Formula & Symmetry & System & Method & Remark & Result & lab value \\
\hline
CoAu6In2 & C2/m & - & r2SCAN meta-GGA & - & total magnetic moment per atom 0.21 μB per atom & - \\
Al1 As3 Ga4 Sb2 & #44 & at 0.5 GPa & DFT (PBEsol) & - & volume 24.8 Å³/atom & - \\
Hf3GeN & Cmcm & +1.6% biaxial strain in the (100) plane, other dimensions held & PET-MAD-S 1.6 (machine-learned potential) & - & E(ε) − E(0) 9.755 meV/atom; mean in-plane stress (negative in compression) 5.803 GPa & - \\
Co2 Ni3 Pt1 & #156 & -3.6% biaxial strain in the (0001) plane & DFT (PBEsol) & doubtful & E_MCA (positive: easy axis, negative: easy plane) 0.249 meV/atom; MAE per unit volume (positive for easy-axis anisotropy) 3.656 MJ/m³ & - \\
Hf3ZrO8 & Cc & - & HSE06 hybrid DFT & - & relative energy E_rel (reference: Pm ordering) -0.111 meV/atom & - \\
Hf1 Nb1 Pt2 Se8 & #12 & - & PET-OMAD-S (machine-learned potential) & doubtful: it includes the strain energy of another functional's geometry & E_form -0.72 eV per atom & - \\
Y4Hf3Zr3O18 & Cm & at 2.5 GPa & GW (G₀W₀@r²SCAN) & - & theoretical smallest valence-to-conduction band gap at the same k-point 4.476 eV & - \\
AgCu2VSe4 & P-42m & - & MACE-MPA-0 (machine-learned potential) & - & E_form -0.44 eV per atom & - \\
In1 La1 Sr2 Te4 & #10 & - & PET-OMat-S (machine-learned potential) & - & volume 37.5 Å³/atom & - \\
Ba2Si3O8 & P21 & -1.5% biaxial strain in the (001) plane & r²SCAN+D3(BJ)-ATM & - & theoretical smallest valence-to-conduction band gap at the same k-point 5.298 eV & - \\
Ca1 O4 V2 & #227 & - & SevenNet-0 (machine-learned potential) & - & volume 12.6 Å³/atom & Ca1 O4 V2 (Pnma): volume = 10.54 Å³/atom (diffraction) \\
As1 Bi1 Ca2 O1 Sr2 & #107 & +3% biaxial strain in the (110) plane, other dimensions held & DFT (PBEsol) & - & electron band mass 0.21 m₀ & - \\